Simulation summary

When Si5C2Ge3 (space group I-4m2, tetragonal) (biaxially strained by +2% in the (001) plane) is calculated with GFN1-xTB (tight binding), the calculated band gap is 0.00 eV.
We ran PET-OMAD-S (machine-learned potential) on TiMoAl6 intermetallic (space group P4/mmm, tetragonal) (biaxially strained by -1.2% in the (001) plane) and found that its energy relative to the unstrained cell is 4.123 meV/atom and its mean in-plane stress, positive in tension is -3.629 GPa.
When Mo6NiSe8 (space group R-3) is calculated with PBE, the density of states within about 0.4 eV of the Fermi level is 0.692 states/eV per atom, the spin polarisation near the Fermi level is -13.75 % and the largest spin moment on one atom is 0.429 μB.
When MoRe3S4Te4 (space group R3m) is calculated with PET-MAD-S 1.6 (machine-learned potential), the bulk modulus is 70 GPa.
When the sodium lithium iron oxide Na3Li2FeO4 (space group Pmn21, orthorhombic) is calculated with PBE+U, the magnetic moment is 0.50 μB/atom.
We ran PBE0@PBE on rocksalt lead(II) telluride (space group Fm-3m, cubic) and found that its calculated smallest direct gap is 1.575 eV. As measured, it has a smallest direct gap of 0.32 eV (rocksalt, 300 K).
When TiSTe (space group P63mc, hexagonal) is calculated with PBE+D3(BJ), the volume is 22.3 Å³/atom.
We ran PBEsol on β-titanium (at a pressure of 6 GPa) and found that its volume is 15.8 Å³/atom. Experimentally, Ti (Im-3m) at ambient pressure has a volume of 17.68 Å³/atom (298 K, diffraction).
When GeSi5 (space group I-4m2, tetragonal) is calculated with AM05 (remark: without LO-TO splitting), the highest zone-center phonon is 504 cm-1.
We ran PBEsol on zirconium orthosilicate (space group F-43m, cubic) and found that its formation energy is -3.05 eV/atom. Measurements on ZrSiO4 (zircon, I41/amd) find a formation enthalpy of -2033.4 kJ/mol (298 K).
We ran MACE-MPA-0 (machine-learned potential) on β-Fe2PO5 (space group I41/amd) (+1% biaxial strain in the (001) plane) and found that its volume is 11.8 Å³/atom. Experimentally, unstrained Fe2PO5 (I41/amd) has a volume of 11.13 Å³/atom (17 K, diffraction).
We ran SevenNet-0 (machine-learned potential) on niobium(V) oxide (space group Pmm2, orthorhombic) (biaxially strained by +0.5% in the (010) plane) and found that its energy relative to the unstrained cell is 0.907 meV/atom and its mean in-plane stress, positive in tension is 2.228 GPa.